Computed values

Mo2W2S5Se3 (P3m1, no. 156) was studied in DFT-LDA, where its calculated band-gap energy equals 0.39 eV.
Within HSEsol, double perovskite Pb2ScSbO6 is found to have a calculated band-gap energy of 4.06 eV.
Within HSE06 hybrid DFT, tetragonal TiPbO3 (P4mm, no. 99) is found to have a calculated band-gap energy of 2.89 eV.
ZrTiGe (Cmcm, no. 63) (-2.4% equibiaxial strain in (001)) was studied in RPBE, where its calculated band-gap energy equals 0.00 eV.
Within HSE06@PBE, GaLiAsCl (I2_12_12_1, no. 24) (P = 1.5 GPa) (remark: doubtful: the step to a band edge, which was taken from another method's bands, may not hold here) is found to have a calculated band-gap energy of 1.82 eV.
Within DFT (PBEsol), Li2TaSbO6 (R3) (+3% shear strain between [0001] and [11-20]) is found to have a calculated band-gap energy of 3.02 eV.
Ni2PtFe (P2/m, no. 10) was studied in WC, where its calculated band-gap energy equals 0.00 eV.
Within HSE06@PBE, ordered Ga1.5Al0.5O3 (Cm, no. 8) is found to have a calculated band-gap energy of 4.16 eV. In the lab, Ga1.5Al0.5O3 (alloy, monoclinic beta, C2/m) shows a band gap of 5.15 eV (film, XPS energy loss onset).
TaSc2KO6 (P4mm, no. 99) was studied in HSEsol, where its calculated band-gap energy equals 3.50 eV.
Within HSE06@PBE, CdHfO3 (R32) is found to have a calculated band-gap energy of 3.96 eV.
Within rev-vdW-DF2, Al4Co6TiTa (Pmm2, no. 25) is found to have a calculated band-gap energy of 0.00 eV.
Within r2SCAN meta-GGA, MgZnO2 (P-3m1) (+2.4% uniaxial strain along [11-20], other dimensions held) is found to have a calculated band-gap energy of 2.48 eV. When Mg0.5Zn0.5O (alloy) is measured, the band gap is 4.5 eV (film).